Computed values

When alpha-Si3N4 (P31c) is calculated with r²SCAN+D4, the volume is 10.4 Å³ per atom. As measured, it has a volume of 10.49 Å³/atom (diffraction).

When BaSrIn2O5 (Cc) (+0.5% uniaxial strain along [100]) is calculated with DFT (PBE), the volume is 16.8 Å³ per atom.

We ran DFT (PBE) on In2PAs (C2) and found that its volume is 28.0 Å³ per atom.

We ran DFT (PBE) on IrCu3Al8 (C222) and found that its volume is 15.2 Å³ per atom.

We ran DFT (PBEsol) on monoclinic Si5C3 (Pm) ([100] axis strained uniaxially by +2%) and found that its volume is 12.7 Å³ per atom.

When monoclinic Hg2ZnTe3 (C2) (biaxial ε_∥ = -1%, (100) plane) is calculated with DFT (PBE), the volume is 31.5 Å³ per atom.

We ran DFT (PBE) on tetragonal ordered Mo0.5W0.5S3 (P4mm) and found that its volume is 33.3 Å³ per atom.

When monoclinic ordered Zr0.25Ti0.75N (C2/m) ([001] axis strained uniaxially by -0.75%) is calculated with GFN1-xTB (tight binding), the volume is 9.4 Å³ per atom.

When monoclinic Cu7Ga (P2/m) is calculated with DFT (PBE), the volume is 12.4 Å³ per atom.

When rutile-type tantalum(IV) oxide is calculated with DFT (PBE), the volume is 12.0 Å³ per atom. Experimentally, TaO2 (I41/a) has a volume of 11.31 Å³/atom (diffraction).

When hexagonal Ca3TiCAs2 (P-6m2) (pressure: 2 GPa) is calculated with DFT (PBE) (remark: not the ground state), the volume is 22.4 Å³ per atom.

We ran DFT (PBEsol) on Pd5AuSn2 (Amm2) (at 12 GPa) and found that its volume is 15.1 Å³ per atom.

We ran PET-MAD-S 1.6 (machine-learned potential) on δ-WN (P-6m2) (at 16 GPa) and found that its volume is 9.7 Å³ per atom. Experimentally, WN (P-6m2) at ambient pressure has a volume of 10.23 Å³/atom (diffraction).

When ReO3-type titanous fluoride is calculated with CHGNet 0.3.0 (machine-learned potential), the volume is 15.4 Å³ per atom. As measured, TiF3 (R-3c) has a volume of 14.53 Å³/atom (diffraction).

When tetragonal ordered PdSi0.25Ge0.75 (I4mm) ([100] axis strained uniaxially by -2.4%) is calculated with DFT (PBE), the volume is 15.5 Å³ per atom.

When rhombohedral In3Ga3AlSb7 (R3m) ([0001] axis strained uniaxially by -2%) is calculated with CHGNet 0.3.0 (machine-learned potential), the volume is 32.6 Å³ per atom.

We ran SevenNet-l3i5 (machine-learned potential) on monoclinic YSc4AlN6 (C2) and found that its volume is 11.7 Å³ per atom.

We ran PET-OMAD-S (machine-learned potential) on γ-TiCu and found that its volume is 13.8 Å³ per atom. In the lab, TiCu (P4/nmm) shows a volume of 14.22 Å³/atom (diffraction).

We ran PBE+D3(BJ) on hcp indium metal (P63/mmc) and found that its volume is 26.3 Å³ per atom. In experiments on In (I4/mmm), the volume is 25.49 Å³/atom (diffraction).

We ran EAM (force field) on MgNi2-type TaCo2 and found that its volume is 13.0 Å³ per atom. Experiment gives TaCo2 (Fd-3m) a volume of 12.59 Å³/atom (diffraction).

We ran DFT (PBEsol) on tetragonal SnSi2Ge3 (I-4m2) (biaxial ε_∥ = +0.75%, (001) plane) and found that its volume is 23.6 Å³ per atom.

When tetragonal ordered Ge0.5Sn0.5S0.5Te0.5 (P4/mmm) (pressure: 3 GPa) is calculated with rev-vdW-DF2, the volume is 24.6 Å³ per atom.

When rhombohedral Zr3Mo3Bi2 (R32) (biaxial ε_∥ = -1%, (0001) plane) is calculated with DFT (PBE), the volume is 19.8 Å³ per atom.

We ran PET-OMat-S (machine-learned potential) on hexagonal TaPbS2 (P63/mmc) and found that its volume is 22.3 Å³ per atom.

When tetragonal FePtNi6 (P4/mmm) ([001] axis strained uniaxially by +1.5%) is calculated with SevenNet-0 (machine-learned potential), the volume is 11.6 Å³ per atom.

When PbBe2Ge2 (P4/nmm) (+3% uniaxial strain along [100]) is calculated with DFT (PBEsol), the volume is 16.8 Å³ per atom.

When bct elemental tin (I4/mmm) is calculated with PET-OMat-S (machine-learned potential), the volume is 27.9 Å³ per atom. Experimentally, Sn (I4/mmm) has a volume of 29.51 Å³/atom (diffraction).

When monoclinic CoCuAl5 (Cm) ([010] axis strained uniaxially by +1.2%) is calculated with r2SCAN meta-GGA, the volume is 14.2 Å³ per atom.

When tetragonal YSc2InN4 (I-4m2) ([001] axis strained uniaxially by -3%) is calculated with MACE-MPA-0 (machine-learned potential), the volume is 12.5 Å³ per atom.

We ran LAK on cubic NdCd (Pm-3m) (biaxial ε_∥ = -1%, (110) plane) and found that its volume is 32.5 Å³ per atom.

We ran PET-MAD-S 1.6 (machine-learned potential) on gamma-copper monobromide (biaxial ε_∥ = -1%, (111) plane) and found that its volume is 22.3 Å³ per atom. In experiments on unstrained CuBr (F-43m), the volume is 23.03 Å³/atom (diffraction).

When tetragonal Pt2NBr (P-4m2) is calculated with DFT (PBEsol), the volume is 16.1 Å³ per atom.